First-principles data

chalcopyrite AlLiTe2, Li interstitial (Li_i), in the growth that favours it most; r2SCAN+rVV10 with HSE06 band edges (remark: further charges may be stable); formation energy with Fermi level in mid gap: 0.72 eV
AgF4OV (P21/c), (001)-oriented surface, F-terminated, with F beneath; r²SCAN; outer atoms move out from slab middle (F): -0.14 Å
O2Pt (P63mc), H interstitial (H_i); r2SCAN+rVV10 with HSE06 band edges; emission width at 300 K (hole capture at charge 0): 0.50 eV
CuHfInNi (F-43m), (111)-oriented surface, Cu-terminated, with Hf beneath; r²SCAN; work function: 4.4 eV
HKNa2O2 (I4mm), Na monovacancy (VNa); r2SCAN with HSE06 band edges (remark: further charges may be stable); transition level above valence band (0/-1): 1.46 eV; transition level below conduction band (0/-1): 2.39 eV
TmNiGa (Pnma), (001) surface, ending in Tm over Ni; r²SCAN; tensile surface stress averaged over directions: 1.9 N/m
CaIrO3 (Pnma), (001) surface, ending in 2 O over O; r²SCAN; tensile surface stress averaged over directions: 1.8 N/m
Sr2NF (Fd-3m), Sr vacancy, in the growth that favours it most; r2SCAN with HSE06 band edges; formation energy with Fermi level at valence band top (charge +4): -0.21 eV; formation energy with Fermi level at valence band top (charge +3): 0.39 eV; formation energy with Fermi level at valence band top (charge +2): 1.22 eV; formation energy with Fermi level at valence band top (charge +1): 2.10 eV; formation energy with Fermi level at valence band top (charge 0): 4.14 eV; formation energy with Fermi level at valence band top (charge -1): 4.42 eV
Magnéli phase O15V8; r²SCAN; energy of formation: -2.7 eV/atom; vs lab value: formation enthalpy = -2.474 eV/atom (powder, 298.15 K, combustion calorimetry)
Sr6CaZr(BO3)6 (R-3), Zr vacancy; r2SCAN with HSE06 band edges; transition level above valence band (-3/-4): 2.71 eV; transition level below conduction band (-3/-4): 3.37 eV
AgPbPr (P63mc), (10-10)-oriented surface, AgPb-terminated, with 2 Pr beneath; r²SCAN; outer atoms move out from slab middle (Ag): -0.05 Å; outer atoms move out from slab middle (Pb): 0.07 Å
La2O5Si (C2/c), H interstitial (H_i); DD-RSH-CAM; transition level above valence band (+1/-1): 5.31 eV; transition level below conduction band (+1/-1): 2.59 eV